Calculated properties

- TiTaS4 (P-3m1): rVV10 (remark: doubtful: it includes the strain energy of another functional's geometry) formation enthalpy -1.29 eV/atom
- Ge2SSe (No. 38): rVV10 formation enthalpy -0.30 eV/atom
- MoNbS4 (No. 187): DFT-LDA formation enthalpy -1.26 eV/atom
- Ni3Ru7 (No. 38): GGA-PBE formation enthalpy 0.06 eV/atom
- MoNb (No. 10): GGA-PBEsol formation enthalpy -0.07 eV/atom
- Fe4InAuSe8 (No. 216): GGA-PBEsol formation enthalpy -0.23 eV/atom
- CrRh2Ba3O9 (No. 194): PBE+U formation enthalpy -2.26 eV/atom
- GaInCu2Se4 (No. 82): GGA-PBEsol formation enthalpy -0.43 eV/atom
- SnIn2Pd9 (No. 164): GGA-PBEsol formation enthalpy -0.48 eV/atom
- TaSiC2 (No. 156), P3m1 order with 12% unlike pairs: SevenNet-0 (machine-learned potential) formation enthalpy -0.17 eV/atom
- Hg5S3SeTe (Imm2): r²SCAN formation enthalpy -0.19 eV/atom
- Ta2PbSrO6 (No. 225): r²SCAN formation enthalpy -2.67 eV/atom
- zinc-blende AlAs (F-43m): WC (remark: doubtful: it includes the strain energy of another functional's geometry) formation enthalpy -0.46 eV/atom [experiment: formation enthalpy = -0.6 eV/atom]
- GeSi7 (No. 146): r2SCAN+rVV10 (remark: doubtful: it includes the strain energy of another functional's geometry) formation enthalpy 0.18 eV/atom
- ZnMgO2 (No. 160): r²SCAN (remark: doubtful: it includes the strain energy of another functional's geometry) formation enthalpy -2.28 eV/atom
- GaInSe3 (No. 12): GGA-PBEsol formation enthalpy -0.41 eV/atom
- WMoCrN3 (R32): SevenNet-l3i5 (machine-learned potential) formation enthalpy -0.34 eV/atom
- NbTaK2O6 (No. 5): GGA-PBE formation enthalpy -2.55 eV/atom
- WMo3S8 (No. 44): PBE+D3(BJ) formation enthalpy -0.99 eV/atom
- Cu3GeO4 (Cm): vdW-DF2 (remark: doubtful: it includes the strain energy of another functional's geometry) formation enthalpy -0.67 eV/atom
- ZnTa2Si (No. 47): GGA-PBE formation enthalpy -0.07 eV/atom
- ZrPbSr2O6 (No. 225): GGA-PBEsol formation enthalpy -2.53 eV/atom
- Pt2Si (No. 62): GGA-PBE (remark: doubtful: it includes the strain energy of another functional's geometry) formation enthalpy -0.56 eV/atom [experiment: Pt2Si (I4/mmm): formation enthalpy = -190 kJ/mol (298.15 K, calorimetry)]
- Zr2SnBaO6 (No. 25): r²SCAN formation enthalpy -3.10 eV/atom